| Formula | Space group | Case | measured | Method | Remark | Atomic volume [Å³/atom] |
|---|---|---|---|---|---|---|
| VMo2 | P21/m | - | - | DFT-PBEsol | - | 14.5 |
| diniobium nitride | I41/amd | - | - | r²SCAN+rVV10 | - | 13.2 |
| PbTiGeO5 | C2/c | - | - | DFT-r2SCAN | - | 13.0 |
| Fe2NiB | I-4 | - | - | DFT-PBEsol | - | 9.1 |
| SrCdSSe | R3m | - | - | DFT-PBEsol | - | 24.4 |
| K2CdSiTe4 | I-42m | I-42m order with 100% unlike pairs | - | DFT-HSE06 | - | 34.0 |
| HfVSb | I4/mmm | - | - | HISS+SOC | - | 18.8 |
| ZrPtGe | Pnma | -0.5% biaxial strain in the (001) plane | unstrained ZrPtGe (Pnma): volume = 16.91 Å³/atom (295 K, diffraction) | PET-OMat-S (machine-learned potential) | - | 17.3 |
| Ne | Fm-3m | - | - | HSE06+D3 | doubtful: two programs disagree under rVV10 | 18.0 |
| MgHgS2 | P3m1 | - | - | DFT-r2SCAN | - | 24.3 |
| AmBi | R-3m | - | - | DFT (LDA) | - | 31.1 |
| VPO5 | P4/nmm | started as P4/n | VPO5 (Pnma): volume = 11.87 Å³/atom (diffraction) | LDA+U | - | 10.7 |